Task: estimate the LDA result for Ga3AlN4 (space group Cm).
Answer: formation energy from the elements -1.05 eV atom⁻¹

As measured, unstrained Au (Fm-3m) has a band gap of 0 eV (a metal, no gap).
Q: What does PBEsol give for Au (under uniaxial strain of +1.2% in the [110] direction)?
A: The calculated electronic band gap is 0.00 eV.

Q: What does PBEsol give for RhCo3Ag3Cu (space group P-4m2)?
A: The atomic volume is 13.3 Å³/atom.

Q: What does HSE06 give for ordered Cd0.5Hg0.5Te (space group P4/mmm, #123)?
A: The near-Fermi-level density of states (DOS, window half-width ≈ 0.2 eV) is 0.360 states/eV per atom and the average vF is 7.308 10⁵ m/s.